Computed values

crystal	symmetry	case	experimental value	theory	remark	highest-frequency Γ mode without LO–TO splitting [cm⁻¹]
AgSn2	Fm-3m	-	-	DFT (PBEsol)	without LO-TO splitting	120
orthorhombic SnSi$_{2}$Ge$_{3}$	Imm2, no. 44	under uniaxial strain of +1% in the [001] direction, other dimensions fixed	-	SevenNet-0 (machine-learned potential)	without LO-TO splitting	332
β-KBiS$_{2}$	-	-	-	PBE+D4	without LO-TO splitting	253
zinc blende HgTe	-	lattice parameters set to CdTe values	HgTe (zinc blende, F-43m): highest zone-centre phonon = 116 cm⁻¹ (film, 1.5 K, resonant Raman scattering)	DFT-LDA	without LO-TO splitting	125
4H-SiC	P6$_{3}$mc, no. 186	-	SiC (3-layer polytype, F-43m): highest zone-centre phonon = 795 cm⁻¹ (Raman)	DFT (PBEsol)	without LO-TO splitting	908
trigonal Te	P3$_{1}$21, no. 152	under uniaxial strain of +2.4% in the [1-100] direction, other dimensions fixed	unstrained Te (P3221): highest zone-centre phonon = 141 cm⁻¹ (Raman at room temperature)	DFT-LDA	without LO-TO splitting	126
tetragonal In$_{2}$GaAlN$_{4}$	P-4m2, no. 115	-	-	DFT (PBEsol)	without LO-TO splitting	679
rhombohedral Ga$_{2}$PAs	R3m, no. 160	lattice parameters set to In$_{2}$PAs values	-	GFN1-xTB (tight binding)	without LO-TO splitting	235
orthorhombic TiMoCo$_{2}$	Cmmm, no. 65	-	-	PET-OMat-S (machine-learned potential)	without LO-TO splitting	283
tetragonal MgHg$_{4}$S$_{5}$	I-4m2, no. 119	-	-	PET-OMat-S (machine-learned potential)	without LO-TO splitting	328
cubic SmS	Fm-3m, no. 225	-	highest zone-centre phonon = 185.5 cm⁻¹ (black (divalent) phase, single crystal, 295 K, infrared reflectivity)	MACE-MPA-0 (machine-learned potential)	without LO-TO splitting	223
tetragonal ZrGa$_{3}$	I4/mmm, no. 139	lattice parameters set to TaGa$_{3}$ values	-	DFT (PBEsol)	without LO-TO splitting	280
trigonal ScInGaN$_{3}$	P3m1, no. 156	-	-	DFT (PBEsol)	without LO-TO splitting	617
In2TeSe	P63mc	-	-	PET-OMAD-S+D3(BJ) (machine-learned potential)	without LO-TO splitting	216
orthorhombic NbTa$_{2}$Si$_{6}$	C222, no. 21	-	-	MACE-MPA-0 (machine-learned potential)	without LO-TO splitting	394
orthorhombic InAlAsSb	Pmm2, no. 25	+2.4% (001) biaxial strain	-	PW91	without LO-TO splitting	303